Simulation summary

compound  symmetry  case  method  remark  result  expt.
vacancy-ordered double perovskite Rb2TeBr6  #225  -  DFT-PBEsol  -  computed largest energy gap near the Fermi level 1.899 eV; computed E_gap (HOMO-LUMO) 1.899 eV  optical gap 2.19 eV (optical)
1T-SnSe2  #164  S replacing Se, substitution level 1/18  r²SCAN+rVV10  -  computed largest energy gap near the Fermi level 0.948 eV; computed E_gap (HOMO-LUMO) 0.948 eV  undoped SnSe2 (P-3m1): band gap 1.02 eV
AlBN2  #160  neutral missing B atom, 28-atom host supercell  PBE0  -  computed largest energy gap near the Fermi level 2.101 eV; computed E_gap (HOMO-LUMO) 1.942 eV; total magnetic moment per cell 3 μ_B; largest on-site spin moment 0.425 μ_B  -
galena (PbS)  #225  -  DFT (LDA)  -  computed largest energy gap near the Fermi level 0.367 eV; computed E_gap (HOMO-LUMO) 0.367 eV  band gap 0.4 eV (298 K)
NaBeAs  P63/mmc  -  hybrid DFT (HSE06)  -  computed largest energy gap near the Fermi level 2.026 eV; computed E_gap (HOMO-LUMO) 2.026 eV  -
GeSb2Se4  #160  neutral missing Sb atom (site 1 of 2), 28-atom host supercell  vdW-DF  -  computed largest energy gap near the Fermi level 0.252 eV; computed E_gap (HOMO-LUMO) 0.000 eV  -
CoCl2  C2/m  neutral Cl vacancy, 36-atom cell  rVV10  -  computed largest energy gap near the Fermi level 0.364 eV; computed E_gap (HOMO-LUMO) 0.000 eV  undoped CoCl2 (R-3m): optical gap 3.35 eV (single crystal, charge-transfer absorption edge)
AlIn3O6  #146  neutral missing In atom (site 3 of 3), 40-atom host supercell  DFT-PBEsol  -  computed largest energy gap near the Fermi level 1.548 eV; computed E_gap (HOMO-LUMO) 0.000 eV  -
TiGeO4  Cmmm  In substituting for Ge, 25% In  DFT-PBEsol  -  computed largest energy gap near the Fermi level 1.538 eV; computed E_gap (HOMO-LUMO) 0.000 eV  -
Cd4ZnTe5  Cm  Br substituting for Te (site 5 of 5), 1 in 15  DFT-PBE  -  computed largest energy gap near the Fermi level 0.523 eV; computed E_gap (HOMO-LUMO) 0.000 eV  undoped Cd4ZnTe5 (alloy, F-43m): band gap 1.57 eV (300 K, optical transmission cut-on)
AgCd2AlTe4  Amm2  -  DFT (r2SCAN)  -  computed largest energy gap near the Fermi level 0.644 eV; computed E_gap (HOMO-LUMO) 0.644 eV  -
GeBi2Te4  #166  neutral missing Te atom (3-fold site), 28-atom host supercell  DFT (LDA)  -  computed largest energy gap near the Fermi level 0.387 eV; computed E_gap (HOMO-LUMO) 0.387 eV  undoped GeBi2Te4 (trigonal, R-3m): band gap 0.19 eV
ZnMgSi2O6  #146  -  HSE06@PBE  -  computed largest energy gap near the Fermi level 6.604 eV; computed E_gap (HOMO-LUMO) 6.604 eV  -
Al2Ga3ScN6  #156  neutral antisite Sc on the Al sublattice (site 2 of 2), 36-atom host supercell  HSEsol  -  computed largest energy gap near the Fermi level 3.915 eV; computed E_gap (HOMO-LUMO) 3.915 eV  -
Ca3BAsO3  #194  -  hybrid DFT (HSE06)  -  computed largest energy gap near the Fermi level 2.940 eV; computed E_gap (HOMO-LUMO) 2.940 eV  -
Zn2SiO4 phase II  -  Sb replacing Zn, substitution level 1/8  DFT-PBEsol  doubtful: the moment doesn't fit the electron count, so bands are partly filled on this k-mesh  computed largest energy gap near the Fermi level 2.033 eV; computed E_gap (HOMO-LUMO) 0.000 eV  undoped Zn2SiO4 (willemite, R-3): band gap 5.4 eV
O3-CrKS2  -  Sr replacing K, doped with 14.3% strontium  DFT (r2SCAN)  -  computed largest energy gap near the Fermi level 1.581 eV; computed E_gap (HOMO-LUMO) 0.000 eV  -
Zn2SSe  #115  Te replacing S, substitution level 1/8  PBE0@PBE  -  computed largest energy gap near the Fermi level 3.056 eV; computed E_gap (HOMO-LUMO) 3.056 eV  -
Ga2PAs  #5  -  DFT (LDA)  -  computed largest energy gap near the Fermi level 0.750 eV; computed E_gap (HOMO-LUMO) 0.750 eV  Ga2PAs (alloy, F-43m): band gap 2.0 eV (300 K)
GeI2  -  freestanding sheet  HSEsol  -  computed largest energy gap near the Fermi level 2.751 eV; computed E_gap (HOMO-LUMO) 2.751 eV  -
Ga2AlAs3  P3m1  -  hybrid DFT (HSE06)  -  computed largest energy gap near the Fermi level 1.705 eV; computed E_gap (HOMO-LUMO) 1.705 eV  -
Zn2HgCd2S5  #160  -  DFT (LDA)  -  computed largest energy gap near the Fermi level 0.403 eV; computed E_gap (HOMO-LUMO) 0.403 eV  -
Ge3Si3N8  #146  -  DFT-PBEsol  -  computed largest energy gap near the Fermi level 2.675 eV; computed E_gap (HOMO-LUMO) 2.675 eV  -
PbFCl-type BaFI  -  S replacing I, substitution level 1/8  HSE06@PBE  -  computed largest energy gap near the Fermi level 3.124 eV; computed E_gap (HOMO-LUMO) 1.803 eV; total magnetic moment per cell 1 μ_B; largest on-site spin moment 0.439 μ_B  -